Computed values

Within GGA-PBEsol, Fe3Sn (P63/mmc) (spins alternating (0001) planes) (remark: doubtful) is found to have a lattice constant c of 4.374 Å. In the lab, Fe3Sn (P63/mmc) shows a = 5.462, c = 4.354 Å (powder X-ray diffraction).

orthorhombic V2S5 (Cmmm) (Cmmm symmetry prior to relaxation) was studied in LDA, where its volume equals 20.5 Å³/atom.

A two-dimensional crystal of CdBr2 (in-plane strain: +0.75%, biaxial) was studied in GGA-PBE (remark: without LO-TO splitting), where its top optical phonon equals 167 cm-1.

Within GFN1-xTB (tight binding), trigonal ordered Ga0.75Al0.25N (P3m1) is found to have a volume of 12.8 Å³/atom.

wurtzite MgS (P63mc) was studied in MACE-MPA-0 (machine-learned potential), where its volume equals 23.2 Å³/atom. In experiments on MgS (Fm-3m), the volume is 17.61 Å³/atom (diffraction).

Within GGA-PBE, AgNi2Al (F-43m) is found to have a volume of 13.3 Å³/atom.

Within r²SCAN, TaNbVN3 (Pm) is found to have a volume of 10.1 Å³/atom.

Within GGA-PBE, B1 LiCl (6 GPa) is found to have a theoretical band gap of 6.87 eV. In the lab, LiCl (Fm-3m) at ambient pressure shows a band gap of 9.4 eV.

Within GGA-PBEsol, delta-NbN is found to have a volume of 10.5 Å³/atom. In the lab, it shows a volume of 10.50 Å³/atom (diffraction).

monoclinic CdMnTe2 (Cm) (under uniaxial strain of +3.6% in the [010] direction) was studied in GGA-PBEsol, where its volume equals 31.9 Å³/atom.

orthorhombic Co5Pd (Amm2) (-1.5% isotropic strain within the (001) plane) was studied in GGA-PBEsol, where its net moment equals 1.42 μB/atom.

orthorhombic Mo5B6 (Cmmm) was studied in GGA-PBE, where its density of states within about 0.4 eV of the Fermi level equals 0.412 states/eV per atom.

Within PET-MAD-S 1.6 (machine-learned potential), dhcp Al (P6_3/mmc) (+0.75% [1-100]/[11-20] shear strain) is found to have an energy relative to the unstrained cell of 0.082 meV/atom and a shear stress of 0.221 GPa.

Within MEAM (force field), tetragonal Mn3Co3Ni2 (P4mm) is found to have a volume of 11.5 Å³/atom.

antifluorite Mg2Ge was studied in r²SCAN, where its shear modulus (Hill average) equals 49.03 GPa, its Young's modulus (Hill average) equals 114.1 GPa, its elastic constant C11 equals 124.2 GPa, its elastic constant C12 equals 22.82 GPa and its elastic constant C44 equals 47.95 GPa. Experiment gives it a shear modulus of 46.9 GPa (single crystal, isotropic average of measured single-crystal elastic constants), a C11 of 117.9 GPa, a C12 of 23 GPa (sound velocities) and a C44 of 47 GPa (single crystal, 298 K, adiabatic).

Within LDA, cubic Tl2TeCl6 (Fm-3m) (+2% strain along [001], no Poisson relaxation) is found to have a theoretical band gap of 2.14 eV.

Ti2MoC2Si (P63mc) was studied in PET-MAD-S 1.6 (machine-learned potential), where its bulk modulus equals 187 GPa.

MgZnO2 (C2/m) (+3% biaxial strain in the (001) plane, other dimensions held) was studied in rigid-ion Morse (force field), where its energy relative to the unstrained cell equals 19.95 meV/atom and its mean in-plane stress, positive in tension equals 10.53 GPa.

Within PBE+D3(BJ), Sb2Te3 (R-3m) (-1% biaxial strain in the (0001) plane) is found to have a lattice constant a of 4.231 Å, a lattice constant c of 30.13 Å, a density of 6.677 g/cm³, a mean distance to the nearest neighbour of 3.025 Å, a shortest distance from Sb to its first shell of neighbours of 2.996 Å and a longest distance from Sb to its first shell of neighbours of 3.142 Å. Experiment gives unstrained Sb2Te3 (R-3m) a density of 6.44 g/cm³ (298 K). Experiment gives unstrained Sb2Te3 (rhombohedral tetradymite, R-3m) a = 4.256, c = 30.363 Å (300 K, hexagonal setting, powder XRD).

NaSnN (P63mc) was studied in HSE06@PBE, where its theoretical band gap equals 1.71 eV.

Within PW91, α-quartz SiO2 (P3221) (+3% uniaxial strain along [0001], other dimensions held) (remark: doubtful) is found to have a hole mass (harmonic mean over directions) of 3.443 m_e.

Within PET-MAD-S 1.6 (machine-learned potential), half-Heusler MgCuBi is found to have a volume of 21.4 Å³/atom.

Within MACE-MPA-0 (machine-learned potential), trigonal TiTaNb4N6 (P3m1) is found to have a volume of 10.7 Å³/atom.

cubic Au3Ge (Fm-3m) was studied in PET-OMat-S (machine-learned potential), where its volume equals 18.2 Å³/atom.

monoclinic Ta2NbTe6 (Cm) ((100) biaxial strain, ε_∥ = +1.5%, ε_⊥ = 0) was studied in rev-vdW-DF2, where its density of states within about 0.2 eV of the Fermi level equals 0.396 states/eV per atom.

Within PBE+D3(BJ), Mo2Se3Te (P3m1) (+0.5% biaxial strain in the (0001) plane) is found to have a lattice constant a of 3.348 Å, a lattice constant c of 12.94 Å, a density of 7.358 g/cm³, a mean distance to the nearest neighbour of 2.566 Å, a shortest distance from Se to its first shell of neighbours of 2.531 Å and a longest distance from Se to its first shell of neighbours of 2.544 Å.

Within r²SCAN+D3(BJ), orthorhombic AlB3N3P (Pmm2) is found to have a density of states within about 0.2 eV of the Fermi level of 0.201 states/eV per atom.

monoclinic Y2GaAl3N6 (Cm) was studied in MACE-MPA-0 (machine-learned potential), where its volume equals 13.1 Å³/atom.

Within r²SCAN, BaAl2HfO6 (I-42m) is found to have an energy of formation of -3.23 eV/atom.

Within MACE-MPA-0 (machine-learned potential), orthorhombic Ag3Cu3Sn2 (Pmm2) (remark: without LO-TO splitting) is found to have a top optical phonon of 163 cm-1.

Within GGA-PBE, orthorhombic Cs2Pb2F3I3 (Pmm2) is found to have a theoretical band gap of 2.58 eV.

Within GGA-PBE, calcite-type ScBO3 (1.5 GPa) is found to have a theoretical smallest direct gap of 4.176 eV.